DFT results

* ZnTe in P63mc, no. 186, +1% uniaxial strain along [0001]: Stillinger-Weber (force field) energy relative to the unstrained cell 0.534 meV/atom, uniaxial stress, positive in tension 0.615 GPa
* Ag2PbSbI in P3m1, no. 156: r2SCAN+rVV10 volume 29.7 Å³/atom
* ZrHfN2 in P4/mmm, no. 123: r²SCAN elastic constant C13 111.5 GPa, elastic constant C33 591.0 GPa, elastic constant C44 124.9 GPa, Poisson's ratio (Hill average) 0.250, longitudinal speed of sound in a polycrystal 6.855 km/s, transverse speed of sound in a polycrystal 3.957 km/s
* Sn2Si4C3Ge3 in P3m1, no. 156, +2.4% biaxial strain in the (0001) plane: rev-vdW-DF2 (remark: doubtful) shortest distance from Ge to its first shell of neighbours 2.291 Å
* Ge4SSe2Te in Pm, no. 6: HSE06@PBE calculated band gap 1.01 eV
* AuAlHf2O6 in Pmm2, no. 25, at 5 GPa: GGA-PBE volume 13.0 Å³/atom
* BaSrNiSbO6 in F-43m, no. 216: MACE-MPA-0 (machine-learned potential) (remark: without LO-TO splitting) highest zone-center phonon 661 cm-1
* PtAu in P-6m2, +2.25% biaxial strain in the (0001) plane: GGA-PBE volume 17.1 Å³/atom
* La5Si3 in I4/mcm, no. 140: r2SCAN+D3(BJ) volume 27.5 Å³/atom [lab value: volume = 28.05 Å³/atom (diffraction)]
* PdNiSi2 in Pmn21, no. 31: SevenNet-0 (machine-learned potential) (remark: doubtful: it relaxed to a cell whose proportions differ from the given one's by over 8%) shear modulus (Hill average) 39.46 GPa, Young's modulus (Hill average) 108.8 GPa, Poisson's ratio (Hill average) 0.379, longitudinal speed of sound in a polycrystal 5.464 km/s, transverse speed of sound in a polycrystal 2.412 km/s, elastic Debye temperature 340.0 K
* SnPtSe4, 2D sheet, -1% biaxial strain in its plane: GGA-PBEsol calculated smallest direct gap 1.228 eV
* GeSc2SeTe3 in Imm2, -1.5% biaxial strain in the (100) plane: GGA-PBEsol (remark: doubtful: the gap is so narrow that the bands may be crossed or inverted) calculated band gap 0.03 eV
* WNbO4 in Cmmm, no. 65, on the lattice of WVO4: GGA-PBEsol calculated band gap 0.00 eV
* PbSrSn2O6 in P-6m2, no. 187: r²SCAN (remark: doubtful) electron effective mass 0.62 m_e
* RbCs4Cl3Br2 in P4/mmm, no. 123: PET-MAD-S 1.6+D3(BJ) (machine-learned potential) formation energy -2.27 eV/atom
* PbSi3C4 in P3m1, no. 156, +0.75% uniaxial strain along [11-20]: GGA-PBE (remark: without LO-TO splitting) highest zone-center phonon 875 cm-1